Computed values

compound & symmetry & system & experiment & method & remark & result \\
\hline
cubic lead tin titanium oxide Pb$_2$SnTiO$_6$ & No. 225 & - & - & DFT (PBE) & - & energy of formation -1.8 eV/atom \\
hexagonal tungsten disulfide & No. 194 & - & highest zone-centre phonon 438.3 cm⁻¹ (powder, 300 K, infrared reflectance) & PET-OMat-S+D3(BJ) (machine-learned potential) & without LO-TO splitting & top optical phonon 436 cm-1 \\
hexagonal tungsten molybdenum nitride WMo$_3$N$_4$ & No. 187 & - & - & PET-OMAD-S (machine-learned potential) & - & energy of formation -0.6 eV/atom \\
molybdenum disulfide & - & 2D slab, -1.2% biaxial strain in its plane & - & DFT (PBEsol) & - & electron affinity 4.0 eV \\
ZrSSe & - & sheet, +2% biaxial strain in its plane & - & DFT (PBEsol) & doubtful & electron affinity 5.2 eV \\
monoclinic tin silicide SnSi$_4$ & No. 8 & -0.5% biaxial strain in the (010) plane & - & DFT (PBE) & - & longest distance from Sn to its first shell of neighbours 2.609 Å; strain normal to the (010) plane 0.253 % \\
orthorhombic tin germanide SnGe & No. 44 & -2% uniaxial strain along [010] & - & DFT (r2SCAN) & - & density of states within about 0.2 eV of the Fermi level 0.062 states/eV per atom; energy relative to the unstrained cell 3.392 meV/atom; uniaxial stress, positive in tension -1.829 GPa \\
KNbF3 & Pm-3m & at 12 GPa & - & DFT (PBEsol) & - & volume 14 Å³/atom \\
Ag2SiTeO6 & R3 & +1.2% biaxial strain in the (0001) plane & - & DFT (LDA) & doubtful: the gap is so narrow that the bands may be inverted & mean electron mass 0.25 m_e \\
aluminum arsenide & - & -1% biaxial strain in the (001) plane & - & PET-OMat-S (machine-learned potential) & - & energy relative to the unstrained cell 1.688 meV/atom; mean in-plane stress, positive in tension -1.128 GPa \\
orthorhombic Nb-W compound NbW$_4$ & No. 69 & -3% uniaxial strain along [010], other dimensions held & - & PET-OMat-S (machine-learned potential) & - & energy relative to the unstrained cell 20.73 meV/atom; uniaxial stress, positive in tension -13.90 GPa \\
monoclinic PdPtTeSe$_3$ & No. 7 & +3% biaxial strain in the (001) plane & - & DFT (LDA) & - & density of states within about 0.4 eV of the Fermi level 0.252 states/eV per atom \\
orthorhombic TaTiSiGe & No. 25 & - & - & DFT (PBEsol) & - & volume 15 Å³/atom \\
orthorhombic Sn$_3$GeO$_8$ & No. 65 & - & - & rSCAN & - & calculated band gap 1.2 eV \\
cubic Zr-Cu compound ZrCu & No. 221 & - & - & DFT (PBEsol) & doubtful & density of states within about 0.2 eV of the Fermi level 1.363 states/eV per atom; largest spin moment on one atom 0.000 μB \\
tetragonal NiLa$_2$SiTe$_6$ & No. 123 & at 5 GPa & - & DFT (PBE) & - & density of states within about 0.2 eV of the Fermi level 0.514 states/eV per atom \\
orthorhombic Fe-Co-Pt-Ni compound Fe$_3$CoPt$_4$Ni$_4$ & No. 25 & -1% uniaxial strain along [100] & - & PET-OMat-S (machine-learned potential) & - & energy relative to the unstrained cell 0.565 meV/atom; uniaxial stress, positive in tension -1.391 GPa \\
scandium aluminate perovskite & No. 62 & +3% uniaxial strain along [001] & unstrained ScAlO3 (Pnma): volume 9.30 Å³/atom (293 K, diffraction) & rigid-ion Morse (force field) & - & volume 10 Å³/atom \\
trigonal silver titanium chromium fluoride Ag$_6$TiCr$_2$F$_{18}$ & No. 164 & - & - & PBE+U & - & volume 15 Å³/atom \\
Cd2HgSe3 & I-4m2 & - & - & DFT (PBEsol) & without LO-TO splitting & top optical phonon 183 cm-1 \\
monoclinic magnesium acetylide & No. 15 & - & - & RPBE & - & volume 13 Å³/atom \\
tetragonal barium aluminum tantalate & No. 123 & - & - & DFT (PBE) & - & mean electron mass 0.44 m_e \\
GaBP2 & P-4m2 & - & - & GW (G₀W₀@PBEsol) & - & calculated smallest direct gap 1.382 eV \\
Sb4S3Se3 & Pm & - & - & PBE+D3(BJ) & - & hole mass (harmonic mean over directions) 0.530 m_e \\